Simulation summary

Calculations on TiSnS4 [I-4] with GW (G0W0 from PBE) yield a calculated energy band gap of 2.1 eV.

In experiments on CdTe (zincblende, F-43m), the bulk modulus is 42 GPa. Calculations on hexagonal CdTe with LDA yield a K0 of 47 GPa.

Calculations on Fe3Pt4Ni5 [Amm2] with PBEsol yield a formation energy from the elements of -0.1 eV atom⁻¹.

Calculations on Au2CoAl [P3m1, #156] (at 2.5 GPa) with LDA yield a total magnetic moment per atom of 0.2 μB per atom.

With PET-OMat-S (machine-learned potential), we obtain for ZrSiCSn [P3m1, #156] (remark: doubtful: the cell's symmetry or starting geometry may have kept it from a lower structure) a mean atomic volume of 19 A^3/atom.

Calculations on In3AsSb2 [Imm2, #44] with revPBE yield a mean atomic volume of 35 A^3/atom.

With PET-MAD-S 1.6 (machine-learned potential), we obtain for fluorite-type CoSi2 a softest optical mode frequency at q = 0 (negative if unstable) of 300.3 cm⁻¹.

Calculations on PdNiGeSi [Pm, #6] with MACE-MPA-0 (machine-learned potential) yield a mean atomic volume of 14 A^3/atom.

Calculations on GeSiCSn [P3m1] with MACE-MPA-0 (machine-learned potential) yield a mean atomic volume of 19 A^3/atom.

With SevenNet-0 (machine-learned potential), we obtain for TiO2(B) [C2/m] (+3.6% uniaxial strain along [010], other dimensions held) an energy relative to the unstrained structure of 12.99 meV atom⁻¹ and a longitudinal stress in uniaxial tension (+) or compression (−) of 8.992 GPa.

Experimentally, unstrained MnS (α, Fm-3m) has an ordered moment of 5 μB (for Mn, low temperature, neutron diffraction). Calculations on MnS [P63/mmc, #194] (-1.6% uniaxial strain along [11-20]) with HSE03 yield a largest on-site spin moment of 4.265 μ_B.

With WC, we obtain for ZnCd2WN4 [Pc, #7] (+1.5% biaxial strain in the (001) plane) a calculated lowest direct bandgap of 1.354 eV.

With PBE+D3(BJ), we obtain for WPCl [P-6m2] a formation energy from the elements of 0.0 eV atom⁻¹.

With PBEsol, we obtain for monoclinic Ag2CO3 (-0.8% uniaxial strain along [010]) (remark: doubtful) an orientationally averaged effective hole mass (harmonic average) of 1.062 mₑ.

Calculations on VReS2Te2 [P-6m2, #187] with r²SCAN+D3(BJ) yield a calculated density of 7.145 g cm⁻³, a mean nearest-neighbour distance of 2.537 Å, a unit cell dimension a of 3.403 Å, a length of lattice vector c of 12.89 Å and a ⟨dNN⟩ (V site, 6-fold coordination) of 2.657 Å.

Calculations on Nb3Mo2CN4 [Amm2, #38] with SevenNet-0 (machine-learned potential) yield a formation energy from the elements of -0.6 eV atom⁻¹.

With r2SCAN, we obtain for a freestanding sheet of V2Se3Te (+1.2% biaxial strain in its plane) (remark: doubtful) an E_vac − E_VBM of 5.3 eV.

With PBEsol, we obtain for NaAgClBr [R3m, #160] (-1.5% biaxial strain in the (0001) plane) (remark: without LO-TO splitting) a top zone-centre optical mode of 175 cm⁻¹.

When unstrained BaTiO3 (Pm-3m) is measured, the volume is 12.89 Å³/atom (diffraction). Calculations on cubic BaTiO3 (-1% biaxial strain in the (111) plane) with PET-MAD-S 1.6 (machine-learned potential) yield a mean atomic volume of 13 A^3/atom.

With PBE, we obtain for Mg2Hg2Se3Te [P3m1] a formation energy from the elements of -0.6 eV atom⁻¹.

When SiO2 (P42/mnm) is measured, the optical gap is 8.75 eV (single crystal, 290 K, optical absorption threshold). With rSCAN, we obtain for SiO2 [Imma, #74] a calculated lowest direct bandgap of 6.096 eV.

Calculations on BaSrZr2O6 [Imm2, #44] (+2.4% uniaxial strain along [001]) with PBE yield a longest Ba bond length in the first coordination shell of 3.357 Å and a mean transverse strain ε_trans of -0.620 %.

Calculations on Al2GaP2As [P3m1, #156] (-3% biaxial strain in the (10-10) plane) with GW (G0W0 from PBE) yield a calculated lowest direct bandgap of 2.072 eV.

Calculations on GeSiO4 [Cmmm] (+1.6% biaxial strain in the (001) plane, other dimensions held) with SevenNet-l3i5 (machine-learned potential) (remark: without LO-TO splitting) yield a top zone-centre optical mode of 815 cm⁻¹.

With PBE, we obtain for Li2CuIn [Fm-3m, #225] an elastic stiffness c44 of 44.66 GPa and a ν (Hill average) of 0.296.

With PBE+D3(BJ), we obtain for Ga4TeSe2S [P3m1, #156] a mean atomic volume of 25 A^3/atom.

With rSCAN, we obtain for Cd3Zn3C2Te2 [Cmm2, #35] (+3.6% biaxial strain in the (001) plane) (remark: doubtful) a density of states within about 0.2 eV of the Fermi energy of 0.207 states/eV per atom.

Calculations on Zr2SnSiO8 [I-4m2, #119] with PBE yield an orientationally averaged effective hole mass (harmonic average) of 3.528 mₑ.

With PBE, we obtain for HfWN [Cm, #8] (+3.38% shear strain between [100] and [001]) a density of states within about 0.2 eV of the Fermi energy of 0.341 states/eV per atom, an energy relative to the unstrained structure of 7.642 meV atom⁻¹ and a shearing stress (τ) of 5.309 GPa.

Calculations on NiCuIn [P3m1, #156] with LDA yield a density of states within about 0.2 eV of the Fermi energy of 0.449 states/eV per atom.

With WC, we obtain for KSbV2O8 [R-3, #148] a CBM effective mass of 3.03 mₑ.

Experiment gives TiC (Fm-3m) a volume of 10.13 Å³/atom (diffraction). Calculations on rocksalt TiC [Fm-3m, #225] with PBE yield a mean atomic volume of 10 A^3/atom.